[MS-B86bl] Hf2Mn3Ir [R-3m], moments aligned in the same direction: magnetic moment per atom = 0.81 Bohr magnetons per atom
[LDA] SnSe [I4/mmm]: atomic volume = 26.4 Å^3/atom [lab value: SnSe (Fm-3m): volume = 27.27 Å³/atom (diffraction)]
[MACE-MPA-0+D3(BJ) (machine-learned potential)] K2HgTiSe4 [I-42m]: elastic stiffness c44 = 8.34 GPa, Poisson's ratio from the Hill-averaged bulk and shear moduli = 0.310, polycrystalline longitudinal elastic wave velocity v_l = 2.816 km s⁻¹, transverse wave speed c_T in a polycrystalline solid = 1.476 km s⁻¹, Debye temperature from elastic constants = 164.2 K
[SCAN0] BaLa2MgS5 [I4/mcm]: calculated band gap = 3.24 eV
[LDA] MoReS4 [P-3m1]: D(E) averaged from about 0.4 eV below to about 0.4 eV above E_F = 0.556 states/eV per atom
[PET-OMat-S (machine-learned potential)] Mn3GeTe4 [I-42m] (remark: not the ground state): atomic volume = 32.9 Å^3/atom
[MS2] Bi2O3 [P-421c]: electron band mass = 0.29 m_0
[MACE-MPA-0 (machine-learned potential)] Al3NO7 [R3m]: modulus of rigidity (Hill average) = 58.93 GPa, E_VRH = 150.9 GPa, elastic stiffness c11 = 206.3 GPa, elastic stiffness c12 = 93.81 GPa, elastic stiffness c13 = 58.82 GPa, elastic stiffness c33 = 199.4 GPa